* tetragonal SiS2 (space group I-42d), -1.6% biaxial strain in the (001) plane: PET-OMat-S (machine-learned potential) (remark: without LO-TO splitting) highest phonon wavenumber at q = 0 (without LO–TO splitting) 528 cm^-1; vs experimental value: unstrained SiS2 (bulk chain structure of edge-sharing tetrahedra, Ibam): highest zone-centre phonon 630 cm⁻¹ (Raman)
* monoclinic O6SnV2 (space group C2/c): PBEsol atomic volume 11 Å3/atom
* rhombohedral Cu3NbSe3Te (space group R3m): r2SCAN+SOC (remark: doubtful: it includes the strain energy of another functional's geometry) E_form -0.5 eV/atom
* trigonal AlAs4Ga5N2 (space group P3m1): r²SCAN calculated density 5.198 g/cc, average nearest-neighbour interatomic distance 2.191 angstrom, length of lattice vector a 3.749 angstrom, c-axis lattice parameter 18.45 angstrom, average nearest-neighbor distance at the 4-coordinate N site 2.145 angstrom